First-principles data

Co3PbSn5 in No. 12 by DFT-r2SCAN => cell volume per atom 22 Å^3/atom
LaNbO3(TeO3) in No. 2 by DFT-r2SCAN => formation enthalpy -2.7 eV per atom
Ti2MoB6 in No. 191 by DFT-r2SCAN => net magnetization 0.0 μB/atom
Cd2Si(P2O7)2 in No. 15, selenium-for-cadmium substitution by the study of a defect in HSE06 (with r2SCAN's lattice and size correction) => depth of the defect donor level from the conduction band edge (HSE06 hybrid functional) 3.76 eV, HSE06 defect acceptor level above the VBM 4.08 eV, HSE06 ionization energy of the deepest defect level, measured from the nearer band edge 2.48 eV
Ag2CdGeTe4 in No. 82 by r2SCAN+rVV10 => elongation of the equilibrium morphology 1.13, flatness of the Wulff construction 1, average surface energy γ_avg of the Wulff particle 0.405 J/m², energy of formation of a 5 nm nanocrystal -0.068 eV per atom, equilibrium morphology sphericity 0.93
Cu3AuIn4Te8 in P1 by DFT-HSE06 => computed band gap with SOC 0.55 eV
Hf3Co(010) slab in No. 63, spin-unpolarized by DFT-PBEsol => WF 4.2 eV
Rb2AgIn7 in P-4m2 by DFT-r2SCAN => net magnetization 0.0 μB/atom
LaLuO3 in Pnma by an optimally tuned hybrid (PBE-based) => tuned SR EXX fraction 25.5 %, spatial spread of the Wannier orbital on which the hybrid functional is tuned 1.47 Å²
Pb2TiO4 in No. 62 by r2SCAN+rVV10 => net magnetization 0.0 μB/atom
TlMgCl3 in No. 62 by r2SCAN+rVV10 => formation enthalpy -1.8 eV per atom
Ni8Si in No. 139, compare: mixture by DFT (LDA) => volume in the local-density approximation 10.02 Å^3/atom, energy of formation ΔE_f (DFT-LDA) -0.229 eV per atom, largest atomic magnetic moment in the local density approximation 0.26 Bohr magnetons
Cu2ZnSiS4 in No. 31 by DD-r2SCANH with spin-orbit coupling => computed E_gap 2.9 eV; vs experimental value: band gap = 3.04 eV (orthorhombic, wurtzite-derived)
NaCu7Sb8F48 in No. 225 by DFT-r2SCAN => volumetric mass density 3.69 g/cc, formation energy ΔE_cp relative to the most competing phases 59 meV/atom, cohesive energy of the solid 3.66 eV per atom
Sm8RhPd7Sb16 in No. 119 by DFT-PBEsol => G 34 GPa, elastic modulus 89 GPa
Ca4Al2Si2O11 in C2 by G0W0@r2SCAN => minimum vertical band gap from one-shot GW with spin-orbit coupling 7.82 eV, computed energy difference between the lowest direct and fundamental quasiparticle gaps (G₀W₀ including spin–orbit coupling) 0.01 eV
Li5ScO4 in No. 10 by DFT-r2SCAN => formation enthalpy -2.5 eV per atom
MgHf3Pt2 in Fd-3m by DFT-r2SCAN => net magnetization 0.0 μB/atom
Cu2CdSiSe2S2 in No. 5 by DFT-r2SCAN (remark: no self-trapped carrier was found) => self-trapping energy of the hole polaron 0.00 eV
Rb16Hg7ZnF32 in Pmmm, (100) surface by DFT-r2SCAN => E_surf 0.2 J/m²
Pb3SnTe4(01-15) slab in No. 166 by RPBE => E_ad of O using RPBE 1.62 eV, ΔE_ads(CO) at the RPBE level 0.00 eV, RPBE adsorption energy of O relative to that of CO 1.62 eV
Be2GeSiP4 in No. 82 by DFT-HSE06 => computed minimum vertical gap between the valence and conduction bands 1.94 eV
K3BP2 in C2/c, (11-1) surface by band alignment (HSE06, as a correction to r2SCAN+rVV10) (remark: about 0.9 eV more on a face of like energy) => band-edge margin for hydrogen production at pH 7 with the HSE06 hybrid functional 3.06 eV
BaZn(BO3)F in No. 174 by DFT-HSE06 => cell volume per atom 14 Å^3/atom; vs experimental value: volume = 13.59 Å³/atom (diffraction)